Computed values

According to HSE12s, the (110) surface of TaNb3Ru4 (P4/mmm) (4.3 Å film) has a density of states within about 0.2 eV of the Fermi energy of 0.747 states/eV per atom.

According to DFT-r2SCAN, a cubic LaAgZn2(110) slab (No. 225) (7.2 Å thick) has a density of states within about 0.2 eV of the Fermi energy of 0.825 states/eV per atom.

At the DFT-HSE06 level, a rhombohedral Ni2Se3(10-11) slab (No. 167) (7.5 Å thick) (remark: doubtful: it includes the strain energy of another functional's geometry) shows a surface energy per unit area of 0.58 J/m².

According to DFT (LDA), a tetragonal barium orthogermanate(001) slab (No. 139) (19.4 Å thick) (remark: doubtful: it includes the strain energy of another functional's geometry) has a surface energy per unit area of 0.47 J/m².

According to DFT-HSE06, a tetragonal In10Sn4Bi(100) slab (No. 87) (11.2 Å thick) has an E_vac − EF of 4.10 eV.

At the r2SCAN+D3(BJ)-ATM level, TaNb3P4 (P1) shows a calculated E_LUMO − E_HOMO of 0.000 eV.

According to DFT-r2SCAN, a hexagonal Ti4NiGaN2(11-20) slab (No. 187) (4.4 Å thick) has an E_vac − EF of 3.56 eV.

According to DFT (LDA), tetragonal Ga2Al4P3Sb3 (No. 115) (remark: doubtful: it includes the strain energy of another functional's geometry) has an E_f of -0.26 eV atom⁻¹.

At the DFT (LDA) level, Br_P (site 2 of 5) in monoclinic beryllium diphosphide (No. 15) (1/32 substitution) shows a calculated E_LUMO − E_HOMO of 0.000 eV.

According to DFT-HSE06, Sb_P in tetragonal Al2BP2As (No. 119) (1/18 substitution) (remark: doubtful: it includes the strain energy of another functional's geometry) has a ΔE_sub of 1.22 eV.

According to PET-MAD-S 1.6 (machine-learned potential), Sb_Ge in orthorhombic Si7C5Ge2 (No. 44) (1/4 substitution) has a ΔE_sub of 1.42 eV.

At the DFT-HSE06 level, V_S[0] in trigonal Na2Nb2Se3S (No. 156) (supercell size: 32 atoms) shows a mean outward relaxation of the nearest neighbours around the defect of -0.025 angstrom and a maximum change in position of a host atom of 0.068 angstrom.

According to PBEsol+U, orthorhombic barium manganese fluoride (No. 36) (remark: not the ground state) has a maximum local spin moment of 4.688 Bohr magnetons. Experiment gives it an ordered moment of 4.8 μB (for Mn, neutron diffraction).

At the vdW-DF-C09 level, MgLa2SiO6 (R-3) shows a calculated widest DOS gap near the Fermi level EF of 3.881 eV and a calculated E_LUMO − E_HOMO of 3.881 eV.

At the DFT-HSE06 level, Ga_Cd in monoclinic Mg2CdZn2O5 (No. 5) (1/4 substitution) shows a calculated widest DOS gap near the Fermi level EF of 2.793 eV and a calculated E_LUMO − E_HOMO of 0.000 eV.

At the DFT-PBEsol level, monoclinic CsPdBr3 (No. 12) shows an E_f of -1.06 eV atom⁻¹.

According to AM05, monoclinic ordered FeTe1.5Se0.5 (No. 6) has a calculated E_LUMO − E_HOMO of 0.000 eV.

At the DFT (LDA) level, V_S[0] (2-fold site) in monoclinic Sb2S2Se (No. 12) (supercell size: 30 atoms) shows a calculated widest DOS gap near the Fermi level EF of 0.309 eV and a calculated E_LUMO − E_HOMO of 0.211 eV. Experiment gives Sb2S2Se (alloy, Pnma) a band gap of 1.42 eV (film, optical transmission).

According to DFT-PBEsol, the (110) surface of Ti2Ru3Ga (P4/mmm) (8.6 Å film) has an E_vac − EF of 4.65 eV.

At the DFT-r2SCAN level, In3Se4 (Fd-3m) shows a theoretical density of 5.651 g/cm³, a ⟨dNN⟩ of 2.711 angstrom, an a of 11.58 angstrom and an average nearest-neighbor distance around Se (CN = 4) of 2.770 angstrom.

At the r2SCAN+D3(BJ)-ATM level, a tetragonal HfMoO4(110) slab (No. 141) (3.5 Å thick) shows an EA of 2.79 eV.

According to r2SCAN-L, Mg substituting for Pt in L12 Pt3Ag (Pm-3m) (1 in 24) has a density of states within about 0.4 eV of the Fermi energy of 0.832 states/eV per atom.

According to DFT-r2SCAN, a cubic VW(110) slab (No. 227) (8.7 Å thick) has an E_vac − EF of 4.87 eV.

At the HISS level, trigonal Fe2Co2PtNi (No. 164) shows a calculated VBM–CBM gap of 0.00 eV.